With GGA-PBEsol, we obtain for K2AgAuS2 in C2/m a volume of 26 Å³/atom. Calculations on Au3Cd in I4/mmm (-2% [110] uniaxial strain) with PET-OMat-S (machine-learned potential) yield a volume of 19 Å³/atom. In the lab, unstrained Au3Cd (P4/mmm) shows a volume of 17.46 Å³/atom (diffraction). With HSE, we obtain for orthorhombic Ti3Sn (at 8 gigapascals) a volume of 17 Å³/atom. Calculations on ordered Rb1.5Cs0.5AgBi in Pm with PET-OMat-S (machine-learned potential) yield a volume of 43 Å³/atom. With GFN1-xTB (tight binding), we obtain for Ge3Si2C in P3m1 (at 6 GPa) a volume of 19 Å³/atom. Calculations on Pb4ZnS2Se3 in R-3m with r²SCAN yield a volume of 26 Å³/atom. With GFN1-xTB (tight binding), we obtain for Nb8Cu in I4/mmm a volume of 18 Å³/atom. With GGA-PBEsol, we obtain for LaZn2In in Fm-3m a volume of 21 Å³/atom. With PBE+U, we obtain for KCu3V4O12 in R-3 a volume of 10 Å³/atom. Calculations on delta-AuSn in P63/mmc (+1.5% [0001] uniaxial strain) with GGA-PBEsol yield a volume of 23 Å³/atom. In the lab, unstrained AuSn (P63/mmc) shows a volume of 22.35 Å³/atom (diffraction). Calculations on SrBa2Te3 in P-3m1 with PET-OMat-S (machine-learned potential) yield a volume of 42 Å³/atom. Calculations on InSb3S2Te4 in Pm (+2% biaxial strain in the (001) plane) with SevenNet-0+D3(BJ) (machine-learned potential) yield a volume of 29 Å³/atom. With vdW-DF-C09, we obtain for Mg3SiO in Pm-3m a volume of 15 Å³/atom. Calculations on C16H6Cl2N4 in P21/c (at 3 GPa) with rVV10 yield a volume of 10 Å³/atom. As measured, C16H6Cl2N4 (P21/c) at ambient pressure has a volume of 11.69 Å³/atom (296 K, diffraction). With PET-OMAD-S+D3(BJ) (machine-learned potential), we obtain for 2H-BaNiO3 in P63/mmc ((11-20)-plane biaxial strain: -1%) a volume of 12 Å³/atom. As measured, unstrained BaNiO3 (P63/mmc) has a volume of 13.20 Å³/atom (diffraction). With MACE-MPA-0+D3(BJ) (machine-learned potential), we obtain for CsMg3ZnPAs2 in Pmm2 (-1% biaxial strain in the (010) plane) a volume of 24 Å³/atom. Calculations on Fr2HfH6 in P-3m1 with GGA-PBEsol yield a volume of 19 Å³/atom. Calculations on Hf2TiTaO8 in C2/m with r²SCAN yield a volume of 12 Å³/atom. With GGA-PBEsol, we obtain for IrCo6Ni5 in Cmmm (+4.5% [001] uniaxial strain) (remark: doubtful: it relaxed to a cell whose proportions differ from the given one's by over 8%) a volume of 11 Å³/atom. With r2SCAN+SOC, we obtain for Sc4CPb2 in I4/mmm a volume of 21 Å³/atom. With MACE-MPA-0+D3(BJ) (machine-learned potential), we obtain for Mg6SeS2Te3 in P31m ((0001)-plane biaxial strain: -0.5%) a volume of 28 Å³/atom. Calculations on NiVO4 in C2/m (+1.5% [010] uniaxial strain) with MACE-MPA-0 (machine-learned potential) yield a volume of 12 Å³/atom. With GAM, we obtain for Sr2CuO2ClBr in I4mm a volume of 20 Å³/atom. Calculations on HfTaWN3 in P3m1 with r²SCAN yield a volume of 11 Å³/atom. Calculations on 6H-SiC (relaxed from P63mc polymorph 2) with r²SCAN yield a volume of 10 Å³/atom. As measured, SiC (P63mc) has a volume of 10.36 Å³/atom (6-layer polytype, diffraction). Calculations on LiRu2P in Cmcm with MACE-MPA-0 (machine-learned potential) (remark: doubtful: it relaxed to a cell whose proportions differ from the given one's by over 8%) yield a volume of 13 Å³/atom. Calculations on LiOsBr6 in R-3m (at 1 gigapascals) with r²SCAN yield a volume of 32 Å³/atom. With rev-vdW-DF2, we obtain for Mg3Bi2S2Cl8 in C2/m a volume of 25 Å³/atom. With DFT-LDA, we obtain for Sc2Si4O11 in P-1 (at 6 gigapascals) (remark: doubtful: it relaxed to a cell whose proportions differ from the given one's by over 8%) a volume of 12 Å³/atom. Calculations on PbZn4S5 in I4/mmm with GGA-PBEsol yield a volume of 18 Å³/atom. With r2SCAN+D3(BJ), we obtain for AuS in P63/mmc a volume of 19 Å³/atom. With PET-OMAD-S (machine-learned potential), we obtain for ordered Be2ZnSe2.5Te0.5 in P3m1 ((0001)-plane biaxial strain: +0.5%) a volume of 20 Å³/atom.